Calculated properties

When MgZnCl4 (C2/m) is calculated with LDA (remark: doubtful: it includes the strain energy of another functional's geometry), the formation energy is -1.68 eV per atom.
We ran CHGNet 0.3.0 (machine-learned potential) on the (100) facet of HZO (HfZrO4) (Cmmm) (3.4 Å film) and found that its surface energy is 1.64 J/m².
We ran PBEsol on carbon substituting for nitrogen (next to 2 Ge) in NaLiGe2Si2N6 (Cm) (8.33% C) and found that its calculated widest gap near the Fermi level is 2.262 eV and its calculated gap between filled and empty levels is 0.716 eV.
When the (0001) facet of ilmenite zinc metastannate (9.5 Å film) is calculated with PBE+D3, the ionization potential is 6.88 eV.
When Hf6TaWC8 (I4/mmm) is calculated with PBEsol, the calculated band gap is 0.00 eV.
We ran PBE on sulfur substituting for carbon (site 1 of 2) in epsilon-Fe2N-type ditungsten carbide (1 in 9) and found that its substitution energy is 2.66 eV.
We ran r2SCAN on BeZn2S3 (P3m1) and found that its volume is 17.8 Å³ per atom.
We ran MACE-MPA-0 (machine-learned potential) on Ga substituting for Si (site 7 of 7) in GeSi7 (R3m) (1 in 28) and found that its substitution energy is 0.35 eV.
We ran PBEsol on a neutral copper-site vacancy (site 3 of 3) in eta2-AlCu (C2/m) (30-atom cell) and found that its mean outward shift of the defect site's first shell of neighbours is -0.043 Å and its largest shift of a host atom is 0.131 Å.
Experiment gives bulk Ni (phase not stated) a band gap of 0 eV (a metal, no gap). We ran LDA on the (0001) facet of hcp nickel (P63/mmc) (4.1 Å film) and found that its calculated band gap is 0.00 eV.
We ran PBE+D3(BJ) on niobium substituting for zirconium in HfZrTiSe6 (P3m1) (1 in 4) and found that its lattice constant a is 3.620 Å, its lattice constant c is 17.93 Å, its mean distance from the doped site to its 6 nearest neighbours is 2.615 Å and its change in volume per atom is -1.492 %.
We ran PBEsol on Zn2SSe (Cm) and found that its lattice constant a is 14.39 Å, its lattice constant b is 3.878 Å, its lattice constant c is 6.714 Å, its density is 4.844 g/cm³, its mean distance to the nearest neighbour is 2.352 Å and its β of the conventional cell is 117.8 °.
We ran GFN1-xTB (tight binding) on a neutral Si vacancy (next to 4 Si) in CSi3 (R3m) (28-atom cell) (remark: doubtful: it relaxed to a cell whose proportions differ from the given one's by over 8%) and found that its density of states within about 0.4 eV of the Fermi level is 0.114 states/eV per atom.
When zincblende tin carbide is calculated with PBE+D3(BJ), the volume is 16.5 Å³ per atom.
When the (010) facet of Zr2NiZnAl2 (C2/m) (3.8 Å film) is calculated with PBEsol, the mean distance to the nearest neighbour is 2.574 Å, the distance between the film's outermost nuclei is 2.795 Å and the shortest distance between two atoms is 2.393 Å.
When the (11-20) facet of zinc tin nitride (ZnSnN2) (P-6m2) (3.6 Å film) is calculated with LDA, the surface energy is 1.31 J/m².
When the (010) facet of CdZnO2 (Cm) (6.8 Å film) is calculated with PBEsol, the calculated smallest direct gap is 0.922 eV.
We ran PBE on a neutral germanium-on-tin antisite in SnSi2Ge3 (P3m1) (24-atom cell, from the pure elements) and found that its formation energy is -0.26 eV.
When the (010) facet of PtPdSi2 (Pmc21) (6.1 Å film) is calculated with PBE, the density of states within about 0.2 eV of the Fermi level is 0.500 states/eV per atom.
We ran PBEsol on the (11-20) facet of Pb2TeS (R-3m) (4.4 Å film) and found that its calculated smallest direct gap is 1.557 eV.
When Zr3Ti5N4 (Amm2) is calculated with PBE, the density of states within about 0.4 eV of the Fermi level is 0.531 states/eV per atom.
When the (010) facet of silver(II,III) oxide (Ag3O4) (P21/c) (13.8 Å film) is calculated with PBEsol, the density of states within about 0.2 eV of the Fermi level is 0.579 states/eV per atom.
We ran r2SCAN on BaCuF4 (Cmc21) and found that its largest spin moment on one atom is 0.785 μB.
When the (100) facet of Ga2AlPAs2 (I-4m2) (5.9 Å film) is calculated with PW91, the electron affinity is 4.99 eV.
When Mg4Ge2SnSiN8 (P1) is calculated with PBEsol (remark: doubtful), the hole mass (harmonic mean over directions) is 0.627 m_e.
We ran PBE on a (111) thin film of Fe3Pt (about 9 Å thick) and found that its net magnetic moment is 2.20 μB per atom.
In the lab, the (001) surface of TiC (Fm-3m) shows a work function of 3.8 eV ((001) face, experiment quoted from Oshima et al.). When the (001) facet of rocksalt titanium carbide (Fm-3m) (6.5 Å film) is calculated with PBE, the work function is 4.46 eV.
Measurements on SnSe (orthorhombic (GeS-type, Pnma)) find an ionisation energy of 4.92 eV ((100) face, XPS secondary cut-off). When the (001) surface of rock-salt SnSe (Fm-3m) (6.0 Å film) is calculated with r2SCAN, the ionization potential is 4.31 eV.
When the (11-20) facet of wurtzite copper(I) chloride (P63mc) (5.7 Å film) is calculated with PBE, the mean distance to the nearest neighbour is 2.241 Å, the distance between the film's outermost nuclei is 4.382 Å and the shortest distance between two atoms is 2.224 Å.
We ran HSE06@PBE on BaSrF4 (P4/nmm) and found that its calculated band gap is 8.75 eV.
We ran PBEsol on the (0001) facet of RbSn3 (P63/mmc) (10.7 Å film) and found that its calculated band gap is 0.26 eV.
When Pt8SiGe3 (P4/mmm) is calculated with PET-OMAD-S (machine-learned potential), the elastic Debye temperature is 250.5 K.